DFT results

Within DFT-PBEsol, the (11-20) surface of InAlPAs [R3m] (8.2 Å film) is found to have a mean nearest-neighbour distance of 2.415 Å, a slab thickness between the outermost nuclei of 6.717 Å and a minimum atomic pair distance r_min of 2.328 Å.
Within r²SCAN+D4, a nanosheet of 6H-CdI2 [P3m1] (3-layer stack) is found to have a valence band maximum below the vacuum level of 6.6 eV.
A nanosheet of monoclinic ordered In0.5Ga0.5Se0.5Te0.5 [Cm] (1-layer) was studied in optB88-vdW, where its conduction-band effective mass equals 0.19 m0.
Within PET-OMat-S+D3(BJ) (machine-learned potential), substitutional Ba on the Cs site in tetragonal ordered Cs0.5K0.5F [P4/mmm] (1 in every 8 substituted) is found to have a substitution energy of -1.0 eV.
A neutral N vacancy (next to 3 Hf and 3 Zr) in trigonal ordered Hf0.5Zr0.5N [P-3m1] (32-atom simulation cell) was studied in DFT-PBE, where its density of electronic states g(E) within roughly 0.4 eV on either side of the Fermi level equals 0.290 states/eV per atom.
Within DFT-PBEsol, a neutral Na vacancy (site 4 of 4) in monoclinic ordered NaMgSb0.75P0.25 [Cm] (48-atom simulation cell) (remark: doubtful) is found to have a total magnetization of the cell of 0.128 μ_B and a largest local magnetic moment (spin contribution) of 0.016 μ_B.
A (001) slab of orthorhombic RuSrO3 [Pnma] (8.3 Å slab) was studied in PBE+rVV10L (remark: doubtful: it includes the strain energy of another functional's geometry), where its γ_surf equals 1.3 J m⁻².
Within revPBE, a (100)-oriented film of W3Ge2Si4 (thickness ≈ 12 Å, indexed as {112} in the underlying tetragonal cell) is found to have a calculated energy gap of 0.0 eV.
A neutral W vacancy in trigonal WTaS4 [P-3m1] (36-atom simulation cell) was studied in PBE+D3(BJ), where its mean radial shift ⟨Δr⟩ of the defect's first neighbours (negative if inward) equals 0.024 Å and its maximum change in position of a host atom equals 0.314 Å.
Experimentally, the (110) surface of ZnS (F-43m) has an ionisation energy of 7.5 eV ((110) face, photoemission). A (110) slab of zinc-blende ZnS (3.9 Å slab) was studied in DFT (r2SCAN), where its valence band maximum below the vacuum level equals 6.4 eV.
Within DFT (r2SCAN), substitutional Cr on the Ni site in layered perovskite NiK2F4 (1 in every 4 substituted) (remark: doubtful: it includes the strain energy of another functional's geometry) is found to have a substitution energy of -1.0 eV.
hexagonal HfN [P63/mmc] was studied in DFT (LDA), where its density of electronic states g(E) within roughly 0.2 eV on either side of the Fermi level equals 0.253 states/eV per atom.
A (010) slab of monoclinic Ni3Te2 [P21/m] (7.6 Å slab) was studied in DFT (r2SCAN), where its calculated energy gap equals 0.0 eV.
Within DFT-PBEsol, a nanosheet of TaZrSe4 (remark: doubtful) is found to have a density of electronic states g(E) within roughly 0.4 eV on either side of the Fermi level of 0.417 states/eV per atom.
Substitutional As on the P site in o-RuZrP (1 in every 8 substituted) was studied in TPSS, where its density of electronic states g(E) within roughly 0.4 eV on either side of the Fermi level equals 0.547 states/eV per atom.
Within PBE+D2, trigonal VSeTe [P-3m1] is found to have a calculated energy gap of 0.0 eV.
Si3Ge5 [P-43m] was studied in DFT-PBEsol, where its atomic volume equals 22 Å3/atom.
A (100) slab of monoclinic AlGaS3 [C2/m] (7.6 Å slab) was studied in RPBE, where its calculated energy gap equals 1.4 eV.
Experimentally, HfO2 (P21/c) has a volume of 11.53 Å³/atom (diffraction). monoclinic HfO2 [C2/m] was studied in MACE-MPA-0 (machine-learned potential), where its atomic volume equals 15 Å3/atom.
monoclinic Zn3Be2Se2Te3 [Cm] was studied in PBE0, where its calculated widest gap in the density of states around E_F equals 2.549 eV and its calculated gap between the highest occupied and lowest unoccupied levels equals 2.549 eV.
orthorhombic Ni2RuSi6 [Immm] was studied in DFT-PBE, where its formation energy per atom equals -0.4 eV/atom.
Within hybrid DFT (HSE06), a (110) slab of antifluorite Li2S (8.1 Å slab) is found to have a valence band maximum below the vacuum level of 6.1 eV.
Substitutional Fe on the Cr site in hexagonal Cr2WP3 [P-6m2] (1 in every 8 substituted) was studied in DFT-PBEsol, where its substitution energy equals 0.5 eV.
Substitutional In on the Sn site (site 1 of 5) in orthorhombic ordered Sn0.5Ge0.5 [Imm2] (20% In substitution) was studied in DFT-PBE (remark: doubtful), where its density of electronic states g(E) within roughly 0.4 eV on either side of the Fermi level equals 0.226 states/eV per atom.